Calculated properties

With HLE17, we obtain for the point defect Cd_{Ti} in geikielite (MgTiO3) (12.5% Cd doping) a net spin magnetization integrated over the cell of 2 μB and a largest local spin magnetic moment μ_spin of 0.423 μB.
With PBEsol, we obtain for intermetallic Pt2PdNi3 (space group P3m1, No. 156) a cell length a of 2.665 Å, a unit cell dimension c of 12.63 Å, a volumetric mass density of 14.38 g/cc, an average nearest-neighbor distance of 2.532 Å and a shortest nearest-neighbor distance of 2.412 Å.
Calculations on a two-dimensional crystal of PbMn2Br6 (lead manganese bromide) (space group C2/m, No. 12) (2-layer) with LDA yield a magnetic moment of 1.11 μB per atom.
Calculations on Pt substituting for Cu (site 1 of 2) in Cu (space group C2/m) (1 in 27) with PBEsol yield a N(E) within ~0.4 eV of E_F of 0.287 states/eV per atom.
Calculations on the Ga5N2P3 (100) surface (space group Imm2, No. 44) (film 5.4 angstroms in thickness) with HSE06 yield a calculated minimum direct energy gap of 1.834 eV.
With PBEsol, we obtain for the point defect Pb_{In} (site 1 of 5) in ordered In0.625Ga0.375P (space group P1, No. 1) (1-in-10 replacement) a calculated largest E_g near the Fermi energy of 0.483 eV and a calculated energy separation between the highest filled and lowest empty states of 0.000 eV.
With PBEsol, we obtain for intermetallic TiPt5 (space group Cmmm, No. 65) an incompressibility of 270 GPa.
Calculations on a (001) slab of intermetallic Ag4Cu (thickness ≈ 11 Å, indexed as {103} in the underlying tetragonal cell, Pd substituted for the outermost Ag) with r2SCAN yield a vacuum work function of 4.67 eV.
With SCAN+rVV10, we obtain for the (11-20) face of MgHgZn2Te4 (magnesium mercury zinc telluride) (space group P3m1, No. 156) (film 11.0 angstroms in thickness) a valence band maximum below the vacuum level of 5.33 eV.
With HSE06, we obtain for Sn substituting for Ag (site 1 of 2) in Ag3PS4 (space group Pmn21) (1 in 12) a calculated largest E_g near the Fermi energy of 1.124 eV and a calculated energy separation between the highest filled and lowest empty states of 0.000 eV. In experiments on undoped Ag3PS4 (Pmn21), the optical gap is 2.43 eV (at room temperature, by diffuse reflectance).
Calculations on the (11-20) face of Ca3N2 (calcium nitride) (space group P-3m1, No. 164) (film 7.7 angstroms in thickness) with PBEsol yield a valence band maximum below the vacuum level of 2.83 eV.
Calculations on the (10-10) face of RuAl6Si2 (ruthenium aluminum silicide) (space group P-62m, No. 189) (film 5.8 angstroms in thickness) with WC yield a N(E) within ~0.2 eV of E_F of 0.301 states/eV per atom.
Calculations on the point defect Ti_{W} (site 3 of 5) in ordered WGe0.2Si1.8 (space group I4mm, No. 107) (10% Ti doping) with HSEsol yield a N(E) within ~0.4 eV of E_F of 0.145 states/eV per atom.
Calculations on the point defect Cl_{O} (site 1 of 2) in ScGe2TaO8 (space group I-4m2, No. 119) (1-in-32 replacement) with SOGGA yield a net spin magnetization integrated over the cell of 0.999 μB and a largest local spin magnetic moment μ_spin of 0.272 μB.
Calculations on KLiZnO2 (space group C2/m) with r2SCAN yield a formation energy per atom of -1.71 eV/atom.
Calculations on the point defect Zr_{Nb} (7-fold site) in Nb2B3 (niobium boride) (space group Cmcm, No. 63) (25% Zr doping) with rMS-RPBEl yield a N(E) within ~0.4 eV of E_F of 0.266 states/eV per atom.
With HISS, we obtain for the intermetallic IrCo2 (11-20) surface (space group P-6m2, No. 187) (film 3.9 angstroms in thickness) (remark: not the ground state) a vacuum work function of 4.53 eV.
Calculations on SrCo2PAs (space group I4mm, No. 107) with MACE-MPA-0 (machine-learned potential) yield a cell volume per atom of 17.5 Å³/atom.
With PBEsol, we obtain for Sb substituting for Te (site 3 of 4) in Cd3SeTe2 (space group Cm) (1 in 12) a substitutional energy of 1.59 eV.
Calculations on the point defect Cu_{Zn} (next to 4 Se) in Zn3SSe2 (space group P31m, No. 157) (1-in-18 replacement) with r2SCAN+rVV10 yield a calculated largest E_g near the Fermi energy of 1.788 eV and a calculated energy separation between the highest filled and lowest empty states of 0.000 eV.
With PBEsol, we obtain for intermetallic YScRuAg (space group P4mm, No. 99) (remark: doubtful) an average band velocity magnitude at E_F of 4.383 10⁵ m/s.
With HSE06, we obtain for MoSi2 (molybdenum silicide) (space group Pnma, No. 62) a calculated energy gap of 0.00 eV.
Calculations on the NaCl-type NpN (001) surface (film 4.8 angstroms in thickness) with PBEsol yield a N(E) within ~0.2 eV of E_F of 3.012 states/eV per atom and a degree of spin polarisation around E_F of 96.41 %.
Calculations on a (100) slab of TaRu2Ge (tantalum ruthenium germanide) (roughly 8 angstroms thick, using the ordered phase's crystallographic axes, outermost ruthenium atoms replaced by iron) with r2SCAN yield a magnetic moment of 0.51 μB per atom.
With r2SCAN, we obtain for the point defect Si_{Sb} (site 3 of 3) in InAl5As3Sb3 (space group P3m1, No. 156) (1-in-9 replacement) a cell length a of 4.193 Å, a unit cell dimension c of 20.90 Å, a doped-site bond distance d_avg, averaged over the 4 nearest neighbours of 2.428 Å and a ΔV_atom/V_atom of -1.638 %.
Calculations on Gd2GeO5 (space group P21/c, No. 14) with HSE06 yield a calculated largest E_g near the Fermi energy of 5.478 eV, a calculated energy separation between the highest filled and lowest empty states of 5.478 eV and a largest local spin magnetic moment μ_spin of 6.846 μB.
With r2SCAN, we obtain for the (010) face of AgZnInTe3 (silver zinc indium telluride) (space group Cm, No. 8) (film 4.5 angstroms in thickness) a valence band maximum below the vacuum level of 5.34 eV.
With PBEsol, we obtain for the (11-20) surface of Ca2NBr (space group R-3m) (7.3 Å film) a valence band maximum below the vacuum level of 3.10 eV.
Calculations on a (100) film of Rb2AuCuTe2 (about 8 Å thick (on the ordered crystal's own axes), with Cs for the outermost Rb) with r2SCAN yield an electron affinity (EA) of 1.41 eV.
With PBEsol, we obtain for LaYSbO4I (space group I4/mmm, No. 139) a cell volume per atom of 18.0 Å³/atom.
Calculations on the point defect Sr_{i}⁰ in intermetallic Sr8PtBi5 (space group I-4, No. 82) (28-atom cell, chemical potentials of the pure elements) with r2SCAN+SOC (remark: doubtful: it includes the strain energy of another functional's geometry) yield an energy of formation of 0.31 eV.
Calculations on the intermetallic CaPdAuGa2 (100) surface (space group P4/nmm, No. 129) (film 6.3 angstroms in thickness) with HSE06 yield a vacuum work function of 3.65 eV.